DFT results

| formula | symmetry | system | method | remark | result | observed |
|---|---|---|---|---|---|---|
| TaRu5 | P-62m | - | r²SCAN | - | V/N 14.2 Å³/atom | - |
| anti-K2NiF4-type Ca4Bi2O | - | N_{i} | the study of a defect (r²SCAN+rVV10, against HSE06's band edges) | - | defect formation energy for a midgap Fermi level, minimized over the allowed atomic chemical potentials 1.75 eV; interstitial formation energy at mid-gap (elemental reference) 0.72 eV | - |
| Pb2PtO4 | Pbam | (1 1 0) face | r²SCAN+rVV10 | - | surface energy σ 0.54 J/m² | - |
| BeZnSi2As4 | I-42m | - | HSE | - | calculated band gap 1.15 eV | - |
| K2ZnSe2 | Ibam | - | HSE | - | calculated band gap 3.21 eV | band gap = 3.4 eV (powder, diffuse reflectance) |
| La2PbTe | P4/mmm | (1 1 0) face | the study of adsorption in HSE06 (starting from r²SCAN+rVV10's structures) | - | ΔE_ads(CO) at the HSE06 level -0.50 eV | - |
| Mg8V5O16 | C2/m | - | r²SCAN+U | - | ΔH_f -2.75 eV/atom | - |
| BaBi2O6 | P-31m | - | GGA-PBEsol | - | ΔH_f -1.43 eV/atom | - |
| CdIn2Br4 | Pbam | (201) surface | r²SCAN | perhaps lowered by a distortion | surface energy σ 0.19 J/m² | - |
| K2Ag2Zn15 | R-3m | - | r²SCAN | - | modulus of rigidity 29 GPa; Young's modulus E 76 GPa | - |
| Bi2SeS2 | R-3m | (0001) face | r²SCAN+rVV10 | - | semi-local DFT electron affinity (EA) 5.27 eV; semi-local DFT ionization potential (IP) 6.33 eV | - |
| CsPrMnTe3 | Cmcm | - | r²SCAN+rVV10 | 4f moments left out | net magnetic moment μ 0.00 μB per atom | - |
| KInO2 | R-3m | - | HSE | - | calculated minimum direct energy gap 3.87 eV; calculated E_gap with SO coupling 3.73 eV | - |
| BaLaO | P4/nmm | - | GGA-PBEsol | - | net magnetic moment μ 0.00 μB per atom | - |
| Ba3MoN4 | Pbca | (0 2 1) face | r²SCAN | - | ionization energy 2.59 eV | - |
| Na2MgSiO4 | Pc | (0 1 1) face | r²SCAN | may be polar | surface energy σ 0.99 J/m² | - |
| TiNbTe4 | P2/m | (0 0 1) face | r²SCAN+rVV10 | - | surface energy σ 0.20 J/m² | - |
| YCu5 | F-43m | - | r²SCAN | - | mass density 7.95 g cm⁻³; cohesive energy (E_coh) 4.10 eV/atom; DOS at the Fermi level 0.568 per eV per atom | - |
| Mg16Ti7GeO32 | C2 | - | r²SCANh | - | V/N 10.6 Å³/atom | - |
| Hf4Zr3N8 | C2/m | - | DFT-LDA | - | ΔH_f -2.04 eV/atom | - |
| Nb3GaC2 | P63/mmc | - | r²SCAN+rVV10 | - | K_0 224 GPa | - |
| ZrMoN | P4/nmm | (0 0 1) face | RPBE | on (001), O next to Zr, H to N and Zr | dissociative adsorption barrier of gas-phase H2O (RPBE) 0.07 eV; dissociation barrier of adsorbed H2O (RPBE) 0.38 eV; E_TS for H2O dissociation in RPBE 0.074 eV | - |
| Ruddlesden-Popper Ba2ZrO4 | I4/mmm | - | an optimally tuned hybrid (PBE-based) | - | tuned SR EXX fraction 23.3 %; spread of the WF selected for tuning 1.63 Å² | - |
| HfNiBi | Pmma | - | r²SCAN | - | mass density 11.01 g cm⁻³; energy relative to competing phases -55 meV per atom; cohesive energy (E_coh) 4.83 eV/atom; DOS at the Fermi level 0.50 per eV per atom | - |
| Y4InTe3 | Cmmm | (0 1 0) face | BEEF-vdW, on RPBE's structures | - | adsorption energy ΔE_H calculated with the BEEF-vdW functional -0.20 eV | - |
| AlB2-type DyGa2 | - | - | r²SCAN | - | V/N 20.6 Å³/atom | volume = 20.70 Å³/atom (diffraction) |
| NdCuSb2 | P4/nmm | non-spin-polarized | r²SCAN+rVV10 | - | ΔH_f -0.79 eV/atom | - |
| AgRhS2 | R3m | - | r²SCAN with spin-orbit coupling | - | VB-edge spin splitting Δ_v from r2SCAN 40 meV; CB-edge spin splitting Δ_c from r2SCAN 16 meV; ΔE_valley (VBM, r2SCAN) 40 meV | - |
| Cs16Hg7ZnI8Br24 | Cm | - | HSEsol | - | calculated E_gap with SO coupling 3.39 eV; mass density 4.56 g cm⁻³; energy relative to competing phases 7 meV per atom | - |
| Lu16Bi15NbO48 | P1 | (1 -1 0) face | r²SCAN | - | surface energy σ 0.67 J/m² | - |
| TiTaOs2 | Fm-3m | (3 3 1) face | r²SCAN+rVV10 | - | surface energy σ 3.08 J/m² | - |
| NaAg2CuTe2 | C2/m | - | r²SCAN | - | K_0 32 GPa | - |